- Al9WNbHf (Fmm2, No. 42): HSE06 ΔEf -0.4 eV per atom
- chalcopyrite InCuSe2 (I-42d, No. 122): PBEsol (remark: without LO-TO splitting) highest Γ-point phonon frequency 210 cm^-1; vs measured: highest zone-centre phonon 212 cm⁻¹ (unpolarised far-infrared reflectivity)
- Cs2NiF5 (P4/mmm), -3.6% uniaxial strain along [001], other dimensions held: sX-LDA maximum site-projected spin moment 1.221 μB
- In2LaCsI6 (R3, No. 146), -0.8% biaxial strain in the (0001) plane: PET-OMAD-S+D3(BJ) (machine-learned potential) V/N 44 Å³/atom
- Ga2AgCuPt4 (Cmmm, No. 65): LDA (remark: doubtful: it includes the strain energy of another functional's geometry) Pt2CuGa–Pt2AgGa mixing energy (I4/mmm endmembers as reference) 11.07 meV per atom
- Cd2SSe (P3m1): HSE06 calculated direct gap Eg,dir 1.714 eV
- wurtzite AlN, +1% uniaxial strain along [0001]: PBEsol strain-induced change in total energy 1.022 meV per atom, uniaxial stress σ (positive in tension) 3.160 GPa
- AlBP2 (Pmn2_1, No. 31): mTASK calculated direct gap Eg,dir 1.429 eV
- tetradymite-type Sb2SeTe2 (R-3m), +4.5% shear strain between [1-100] and [0001]: optPBE-vdW (remark: without LO-TO splitting) highest Γ-point phonon frequency 173 cm^-1; vs measured: unstrained Sb2SeTe2 (rhombohedral tetradymite-type, R-3m): highest zone-centre phonon 168 cm⁻¹ (300 K, polarised micro-Raman)
- Sn2CdO2Br2 (C2/m, No. 12): rVV10 harmonic average of the effective mass of holes over crystal directions 1.115 m0, G_VRH 13.43 GPa, Hill-averaged Young's modulus 35.12 GPa, Poisson's ratio (Voigt–Reuss–Hill average) 0.307
- BiMgCaH (P4/nmm, No. 129): HSE06 (remark: without LO-TO splitting) highest Γ-point phonon frequency 765 cm^-1
- Na3HF2 (Immm), -0.8% uniaxial strain along [001]: r²SCAN longest H–neighbour distance in the first coordination sphere 2.346 Å, mean transverse strain ε_trans 0.171 %
- GaCo2Ge (Fm-3m, No. 225), +1.5% biaxial strain in the (001) plane: r²SCAN lowest optical phonon frequency at Γ (imaginary shown as negative) 176.7 cm^-1
- GaIn2Rh2Ru (I4/mmm, No. 139): PET-OMat-S (machine-learned potential) V/N 16 Å³/atom
- Al3Nb (P4/mmm, No. 123): HSE06 average DOS within approximately ±0.2 eV of the Fermi level 0.303 states/eV per atom, average vF 8.467 10⁵ m/s
- PtAgNaF6 (P312, No. 149): HSE06 V/N 16 Å³/atom
- Mo3Al5 (Cmmm), on the lattice of Ta3Al5: r²SCAN average DOS within approximately ±0.2 eV of the Fermi level 0.736 states/eV per atom
- AuC2N3 (Cmcm): PET-OMAD-S+D3(BJ) (machine-learned potential) lowest optical phonon frequency at Γ (imaginary shown as negative) 11.73 cm^-1
- Cd3MnTe4 (P-43m, No. 215): HSE06 (remark: not the ground state) ΔEf -0.6 eV per atom
- CuIr2Y2 (Immm, No. 71): PBEsol θD from the mean sound velocity 248.2 K
- Ba5P4 (Cmce, No. 64): r²SCAN longest Ba–neighbour distance in the first coordination sphere 4.021 Å
- AlBN2 (Pm, No. 6), +1.5% biaxial strain in the (100) plane, other dimensions held: r²SCAN+rVV10 calculated direct gap Eg,dir 3.616 eV
- SrPbSn2O6 (R3), -0.8% uniaxial strain along [0001]: HSE06 calculated direct gap Eg,dir 3.861 eV
- Al2SrGe2O8 (P-3, No. 147): PBEsol (remark: without LO-TO splitting) highest Γ-point phonon frequency 1054 cm^-1